{"compound": "pyrochlore Sn2Ta2O7", "experiment": "a = 10.47 Å (diffraction)", "method": "BEEF-vdW", "length of lattice vector a [Å]": 10.755}
{"compound": "α-BIBO", "space_group": "#5", "experiment": "bulk modulus 38 GPa (high-pressure powder XRD)", "method": "r2SCAN+rVV10", "B0 [GPa]": 55}
{"compound": "perovskite KMgF3", "space_group": "Pm-3m", "method": "rev-vdW-DF2", "enthalpy of formation [eV per atom]": -3.44}
{"compound": "cesium triiodogermanate", "space_group": "#160", "method": "r2SCAN+rVV10", "enthalpy of formation [eV per atom]": -0.93}
{"compound": "Ag2MoI4O14", "space_group": "#15", "method": "PBEsol", "length of lattice vector a [Å]": 12.205, "unit-cell edge length b [Å]": 5.665, "lattice parameter c [Å]": 17.328, "unit cell parameter beta [deg]": 98.66}
{"compound": "K2Ca(CO3)2", "space_group": "#166", "experiment": "bulk modulus 46.9 GPa (single crystal, 295 K, single-crystal and powder synchrotron XRD in a diamond anvil cell)", "method": "vdW-DF-cx, Reuss's bound, as under hydrostatic pressure", "B0 [GPa]": 43}
{"compound": "Mg2Si", "space_group": "Fm-3m", "system": "on the r2SCAN structure", "experiment": "smallest direct gap 2.17 eV (roughly, at 77 K, by reflectivity)", "method": "DD-RSH-CAM", "calculated smallest valence-to-conduction band separation at the same k-point [eV]": 2.41}
{"compound": "Li2SiO3", "space_group": "Cmc21", "experiment": "formation enthalpy -1648.1 kJ/mol, or -2.8469 eV/atom (298 K)", "method": "r2SCANh", "enthalpy of formation [eV per atom]": -2.76}
{"compound": "Tl4Nb2S11", "space_group": "#2", "method": "rVV10", "enthalpy of formation [eV per atom]": -0.59}
{"compound": "palladium(II) iodate", "space_group": "#61", "method": "r2SCAN0", "calculated bandgap [eV]": 4.09}
{"compound": "lawsonite (CaAl2Si2O7(OH)2·H2O)", "space_group": "#63", "experiment": "a = 5.85, b = 8.79, c = 13.122 Å (orthorhombic room-temperature phase (Cmcm), 300 K, X-ray diffraction, on the paper's own axes)", "method": "LAK", "length of lattice vector a [Å]": 5.843, "unit-cell edge length b [Å]": 8.841, "lattice parameter c [Å]": 13.174}
{"compound": "palladium thiophosphate", "space_group": "#164", "experiment": "a = 6.836, c = 7.239 Å (diffraction)", "method": "r2SCANh", "length of lattice vector a [Å]": 7.053, "lattice parameter c [Å]": 7.313}
{"compound": "ilmenite magnesium titanium trioxide", "experiment": "a = 5.054, c = 13.905 Å (geikielite, powder, 298 K, after cooling from 890 C, X-ray diffraction)", "method": "optB86b-vdW", "length of lattice vector a [Å]": 5.069, "lattice parameter c [Å]": 13.915}
{"compound": "zinc-blende ZnSe", "space_group": "#216", "experiment": "highest zone-centre phonon 205 cm⁻¹ (zinc blende, powder, 300 K, Raman scattering)", "method": "r2SCAN0", "remark": "without LO-TO splitting", "ω_max(Γ) [1/cm]": 208}
{"compound": "zinc-blende ZnS", "experiment": "formation enthalpy -49.2 kcal/mol (zinc blende, 298 K)", "method": "rVV10", "enthalpy of formation [eV per atom]": -0.86}
{"compound": "ThOS", "space_group": "P4/nmm", "experiment": "volume 17.66 Å³/atom (diffraction)", "method": "r2SCAN", "V/N [Å3/atom]": 17.9}
{"compound": "Mn15Si26", "space_group": "#122", "experiment": "a = 5.531, c = 65.311 Å (tetragonal)", "method": "rev-vdW-DF2", "length of lattice vector a [Å]": 5.477, "lattice parameter c [Å]": 64.970}
{"compound": "tetragonal bismuth(III) oxyiodide", "method": "revPBE", "remark": "it relaxed far from the starting structure; the highest of several in any direction", "wavenumber of the LO mode at the zone centre [1/cm]": 455}
{"compound": "zhangpeishanite (barium chlorofluoride)", "experiment": "volume 23.56 Å³/atom (diffraction)", "method": "PBE", "V/N [Å3/atom]": 24.0}
{"compound": "tetragonal spinel lithium zinc niobate", "space_group": "#95", "method": "RPBE", "remark": "of the electrons alone, at long wavelengths", "optical index n": 2.11, "optical birefringence": 0.0662}
{"compound": "HgIn2Te4", "space_group": "#121", "experiment": "bulk modulus 29.9 GPa (defect stannite, single crystal, 77 K, ultrasonic)", "method": "r2SCAN", "B0 [GPa]": 28}
{"compound": "scheelite-type calcium wolframate", "experiment": "highest zone-centre phonon 911 cm⁻¹ (room-temperature Raman scattering)", "method": "HSE06", "remark": "without LO-TO splitting", "ω_max(Γ) [1/cm]": 949}
{"compound": "Mg10Si3O14(OH)4", "space_group": "#34", "experiment": "Mg10Si3O14(OH)4 (superhydrous B, Pnnm): bulk modulus 153.83 GPa (Hill average of single-crystal elastic constants)", "method": "r2SCAN+rVV10", "B0 [GPa]": 155}
{"compound": "Ba3Ta2Se9", "space_group": "#14", "experiment": "band gap 1.6 eV (monoclinic Ba3TM2Se9 type, powder, 298 K, UV-vis diffuse reflectance)", "method": "MS2", "calculated bandgap [eV]": 1.40}